Calculations on Cu₂ZnCl₄ [I4̄2m] with AFQMC on cohesion (with the RPA's size correction) yield an AFQMC cohesive energy of 3.005 eV atom⁻¹ and a proportion of the cohesion energy arising from correlation effects of 36 %. With r2SCAN, we obtain for BaMg4Au [Pmma] a V/N of 27 Å^3/atom. With r²SCAN with spin-orbit coupling, self-consistent, we obtain for Fe₃Al₂Ge [P3̄m1] a self-consistent r2SCAN magnetocrystalline anisotropy constant K of 1.75 MJ/m³ and a MAE per magnetic atom (r2SCAN, self-consistent) of 0.267 meV. Calculations on Heusler Fe₂MnAl (NSP calculation) with r2SCAN yield a crystallographic density D_x of 7.43 g/cm^3, an energy of cohesion of 3.72 eV atom⁻¹ and a DOS at the Fermi level of 1.663 per eV per atom. With HSE06, with r²SCAN's spin-orbit correction, we obtain for As2TeSe2 [P21/c] (light: 638, lifetime: 1, gap: HSE06, bands: semilocal) a computed band gap E_g in the photovoltaic cell of 1.62 eV. Experiment gives As2TeSe2 (amorphous) an optical gap of 1.0 eV (298 K, glass; edge at 15% transmission, 0.178 cm thick (absorption about 8 cm-1), optical transmission). With r2SCAN, we obtain for La₃Al₂Ge₂ [Immm] (NSP calculation) a V/N of 26 Å^3/atom. With r2SCAN, we obtain for MgPd [P4/mmm] a V/N of 16 Å^3/atom. As measured, MgPd (Pm-3m) has a volume of 15.78 Å³/atom (diffraction). With the RPA on formation and cohesion (on r²SCAN's orbitals), we obtain for strontium disulfide (SrS₂) [I4/mcm] a RPA atomization energy per atom of 4.00 eV atom⁻¹ and a RPA energy of formation ΔE_f of -1.66 eV atom⁻¹. Calculations on K₂BaF₄ [I4₁/amd] with r2SCAN yield a V/N of 19 Å^3/atom. With r²SCAN+rVV10, we obtain for ZnBeTe₂ [P4̄m2] a V/N of 25 Å^3/atom. Calculations on the Ca₄P₆O₁₉ (011̄) surface [P1̄] with r2SCAN yield a specific surface energy of 0.5 J m⁻². Calculations on ThPd3 [Pm-3m] with r2SCAN yield a crystallographic density D_x of 12.36 g/cm^3, a decomposition energy ΔE_d (compound minus competing phases) of 42 meV atom⁻¹, an energy of cohesion of 5.46 eV atom⁻¹ and a DOS at the Fermi level of 0.38 per eV per atom. Calculations on TaMn₂Al₅ [I4/mmm] with r2SCAN yield a maximum local magnetic moment of 2.76 μ_B, a magnetization of 0.51 T, a magnitude of the spin polarization at the Fermi level of 19 % and a min(E_non-FM) − E_FM of 21 meV per magnetic atom. With r²SCAN+U+rVV10, we obtain for Mn4SiO4(TeO3)Cl2 [P21/m] a G of 20 GPa and an E of 56 GPa. With r2SCAN, we obtain for the Ni₄Pt₅ (112̄) surface [C2/m] a work function φ of 5.0 eV. With r²SCAN+DMFT on the frontier bands at 600 K, paramagnetic, we obtain for Ge2VO6 [C2/c] a paramagnetic bandgap E_g from DMFT in the frontier-band subspace of 2.83 eV and a lasting local magnetic moment from dynamical mean-field theory for the frontier bands of 1 μ_B. Calculations on Cu3Mo2O9 [Pnma] with r2SCAN yield a K_0 of 56 GPa. Calculations on chalcopyrite-type LiPN₂ with r²SCAN+rVV10 yield a G of 107 GPa and an E of 258 GPa. With r2SCAN, we obtain for Mg₇Al₂₂O₄₀ [Cm] a G of 107 GPa and an E of 274 GPa. With r²SCAN+DMFT at 600 K with a fixed double counting, we obtain for Co4GaSn3 [R3] a magnetic-ion share of the DMFT DOS at the gap edge where that share is smaller (0 if gapless or if a wide band sets the gap) of 0.00 % and a DMFT average long-lived local moment per Co atom of 0.31 μ_B. Calculations on KAs2 [C2/m] with G0W0@HSE06 with spin-orbit coupling yield a signed inversion gap at the G0W0 level (negative when bands are inverted) of 1.52 eV and a G0W0 class margin of 1.52 eV. With r²SCAN+U, we obtain for MnBO3 [C2/c] a magnetic moment of 0.8 μB/atom. Calculations on the Fe₈Co (211) surface [I4/mmm] with r2SCAN yield a work function φ of 4.2 eV. With HSE06, we obtain for CaV₄O₆ [Cmcm] a maximum local magnetic moment of 2.07 μ_B, a magnetization of 0.00 T and a min(E_non-FM) − E_FM of -173 meV per magnetic atom.